KTh2(PO4)3 (C2/c): calculated and measured properties

Volume: calculated: DFT-r2SCAN 13.46 Å³/atom | measured: 13.34 Å³/atom (diffraction)